Computed values

crystal	symmetry	system	lab value	functional	remark	result
tetragonal Ca2Pd4ZnGe3	No. 115	-	-	DFT-PBEsol	-	mean density of states in a window of roughly ±0.4 eV centred on EF 0.525 states/eV per atom
monoclinic Au6Cu5In	No. 10	-	-	DFT-HSE06	-	mean density of states in a window of roughly ±0.4 eV centred on EF 0.234 states/eV per atom
SnSiGe2	P3m1	neutral Ge-on-Si antisite (next to 1 Ge and 3 Si), 32-atom cell	-	DFT (LDA)	doubtful	mean density of states in a window of roughly ±0.4 eV centred on EF 0.146 states/eV per atom
HfFeAl5	P4/mmm	Zn substituting for Fe, 1 in 4	-	DFT-PBEsol	-	mean density of states in a window of roughly ±0.4 eV centred on EF 0.387 states/eV per atom
tetragonal Ba2MgAl3Ge4	No. 115	Vac(Ge)^{×} defect (site 3 of 3), supercell size: 30 atoms	-	DFT (LDA)	-	mean density of states in a window of roughly ±0.4 eV centred on EF 0.346 states/eV per atom
triclinic In6AsSb5	No. 2	-	-	DFT-PBEsol	-	mean density of states in a window of roughly ±0.4 eV centred on EF 0.552 states/eV per atom
trigonal Ta6GeSe11	No. 157	dopant pair: middle	-	DFT (LDA)	-	mean density of states in a window of roughly ±0.4 eV centred on EF 0.697 states/eV per atom
orthorhombic TiNbWRu	No. 47	W(Nb)^{×} defect, supercell size: 32 atoms	-	HSEsol	-	mean density of states in a window of roughly ±0.4 eV centred on EF 0.470 states/eV per atom
hexagonal Ta3V3SiGe2	No. 189	-	-	BLYP	-	mean density of states in a window of roughly ±0.4 eV centred on EF 0.714 states/eV per atom; near-EF spin polarization -14.38 %; maximum site-projected spin moment 1.071 μB
orthorhombic Ti4Fe3Ni	No. 47	-	-	DFT (LDA)	-	mean density of states in a window of roughly ±0.4 eV centred on EF 0.828 states/eV per atom
monoclinic Au5In8Sb2	No. 8	-	-	r2SCAN+SOC	-	mean density of states in a window of roughly ±0.4 eV centred on EF 0.314 states/eV per atom
RuRh5Ni2	I4/mmm	Os substituting for Ru, 1 in 4	-	DFT-PBEsol	-	mean density of states in a window of roughly ±0.4 eV centred on EF 1.507 states/eV per atom; near-EF spin polarization -1.55 %; total magnetic moment per cell 11.64 μB; maximum site-projected spin moment 0.640 μB
H-phase Ti2AlC	-	Pt(Al) defect, 1 out of 8	-	HISS	-	mean density of states in a window of roughly ±0.4 eV centred on EF 0.328 states/eV per atom
tetragonal MgRh2PdB	No. 123	Mg(Rh)^{×} defect, supercell size: 30 atoms	-	DFT-r2SCAN	-	mean density of states in a window of roughly ±0.4 eV centred on EF 0.562 states/eV per atom
orthorhombic Sr2Au	No. 58	-	-	DFT-PBEsol	-	mean density of states in a window of roughly ±0.4 eV centred on EF 0.638 states/eV per atom
orthorhombic dicalcium cuprate	No. 71	-	-	DFT-HSE06	-	mean density of states in a window of roughly ±0.4 eV centred on EF 0.089 states/eV per atom
Hf2Fe7	C2/m	-	-	DFT-r2SCAN	-	mean density of states in a window of roughly ±0.4 eV centred on EF 0.584 states/eV per atom; near-EF spin polarization -23.34 %; maximum site-projected spin moment 2.722 μB
monoclinic Sc5Ga3	No. 12	-	-	vdW-DF-C09	-	mean density of states in a window of roughly ±0.4 eV centred on EF 0.957 states/eV per atom
WMoGe4	Cmmm	-	-	r2SCAN+SOC	-	mean density of states in a window of roughly ±0.4 eV centred on EF 0.210 states/eV per atom
VCuGa2	P4/mmm	-	-	AM05	-	mean density of states in a window of roughly ±0.4 eV centred on EF 0.441 states/eV per atom
trigonal HfZrTiSe6	No. 149	-	-	rev-vdW-DF2	-	mean density of states in a window of roughly ±0.4 eV centred on EF 0.268 states/eV per atom; formation energy referenced to the P-31m phases of Hf2TiSe6 and Zr2TiSe6 0.222 meV/atom
HfZr3Sb2As2	P3m1	-	-	rev-vdW-DF2	-	mean density of states in a window of roughly ±0.4 eV centred on EF 0.324 states/eV per atom
monoclinic Mo3VS6Se2	No. 8	-	-	rVV10	-	mean density of states in a window of roughly ±0.4 eV centred on EF 0.382 states/eV per atom
tetragonal BaSr15	No. 123	Vac(Sr)^{×} defect (site 3 of 7), supercell size: 32 atoms	-	DFT-PBEsol	-	mean density of states in a window of roughly ±0.4 eV centred on EF 1.414 states/eV per atom
orthorhombic Ti2In2AgAl3	No. 47	-	-	DFT-r2SCAN	-	mean density of states in a window of roughly ±0.4 eV centred on EF 0.390 states/eV per atom; formation energy referenced to the Pmmm phases of Ti2Ag3Al3 and Ti2In3Al3 -87 meV/atom
tetragonal ZrGaAl2	No. 123	Sc(Zr) defect, 1 out of 8	-	DFT-HSE06	-	mean density of states in a window of roughly ±0.4 eV centred on EF 0.338 states/eV per atom
tetragonal SrCuGa6	No. 123	Vac(Ga)^{×} defect (next to 2 Cu and 3 Ga), supercell size: 32 atoms	-	DFT-HSE06	-	mean density of states in a window of roughly ±0.4 eV centred on EF 0.240 states/eV per atom
monoclinic Au2Zn2Al	No. 13	Si(Al) defect, 1 out of 6	-	HISS	-	mean density of states in a window of roughly ±0.4 eV centred on EF 0.237 states/eV per atom
D019 trinickel aluminide	-	-	Ni3Al (cubic Cu3Au type (L1_2), Pm-3m): ordered moment = 0.075 μB (for Ni, magnetisation)	DFT-PBEsol	-	mean density of states in a window of roughly ±0.4 eV centred on EF 0.996 states/eV per atom; near-EF spin polarization -17.82 %; maximum site-projected spin moment 0.174 μB
alpha-diniobium carbide	No. 62	Ge(C) defect, 1 out of 8	-	HISS	-	mean density of states in a window of roughly ±0.4 eV centred on EF 0.243 states/eV per atom
rhombohedral Y8GaGe3Te4	No. 166	As(Ge) defect, 1 out of 6	-	DFT-HSE06	-	mean density of states in a window of roughly ±0.4 eV centred on EF 0.269 states/eV per atom
Mo3Ir	Pm-3n	-	-	OFR2	-	mean density of states in a window of roughly ±0.4 eV centred on EF 1.117 states/eV per atom